DFT results

In experiments on bulk TaTe2 (C2/m), the band gap is 0 eV (metallic, no gap). At the PBE level, a (010)-oriented 1T'-tantalum(IV) telluride surface (C2/m) (3.6 Å thick layer) shows a theoretical band gap of 0.00 eV.
At the PBEsol level, a (11-20)-oriented Sr2OS surface (R-3m) (3.9 Å thick layer) shows a theoretical band gap of 2.41 eV.